DFT results

H2CdO2 (Cm), +1% biaxial strain in the (001) plane / DFT-PBEsol (remark: without LO-TO splitting) / highest zone-center phonon 3643 cm⁻¹; vs experiment: unstrained H2CdO2 (P-3m1): highest zone-centre phonon = 3607 cm⁻¹ (powder, infrared absorption)
CsRbH$_{2}$Br$_{4}$ (I422) / vdW-DF3-opt2 (remark: without LO-TO splitting) / highest zone-center phonon 906 cm⁻¹
Pb$_{4}$Bi (P$\bar{3}$m1) / PET-OMat-S (machine-learned potential) (remark: without LO-TO splitting) / highest zone-center phonon 56 cm⁻¹
ZnGaAlS$_{2}$O$_{2}$ (C2), +2% biaxial strain in the (001) plane / DFT (r2SCAN) (remark: without LO-TO splitting) / highest zone-center phonon 686 cm⁻¹
BeZnGe$_{2}$As$_{4}$ (I$\bar{4}$), +4.5% shear strain between [100] and [001] / hybrid DFT (HSE06) (remark: without LO-TO splitting) / highest zone-center phonon 526 cm⁻¹
WRuAg2 (Ama2) / DFT-PBEsol (remark: without LO-TO splitting) / highest zone-center phonon 230 cm⁻¹
ZrAgInAl (Pmmm) / hybrid DFT (HSE06) (remark: without LO-TO splitting) / highest zone-center phonon 285 cm⁻¹
HfCo2Ga (Fm-3m), -1% uniaxial strain along [111] / DFT-PBEsol (remark: without LO-TO splitting) / highest zone-center phonon 227 cm⁻¹
antiperovskite Ca3AuN / optB88-vdW (remark: without LO-TO splitting) / highest zone-center phonon 334 cm⁻¹
Na$_{2}$HfBr$_{6}$ (C2/m) / PET-MAD-S 1.6 (machine-learned potential) (remark: without LO-TO splitting) / highest zone-center phonon 200 cm⁻¹
Cs3KLi2P2 (Pm) / DFT-PBEsol (remark: without LO-TO splitting) / highest zone-center phonon 506 cm⁻¹
ZrSeTe (P$\bar{3}$m1) / r²SCAN+rVV10 (remark: without LO-TO splitting) / highest zone-center phonon 245 cm⁻¹